Calculated properties

rocksalt scandium nitride, (001) in-plane biaxial strain of -1% | PBEsol | cell volume per atom: 11 Å^3/atom [lab value: unstrained ScN (Fm-3m): volume 10.94 Å³/atom (diffraction)]
ordered Ba$_{0.5}$Sr$_{0.5}$TiS$_3$ (P$\bar{6}$m2) | MACE-MPA-0 (machine-learned potential) | cell volume per atom: 23 Å^3/atom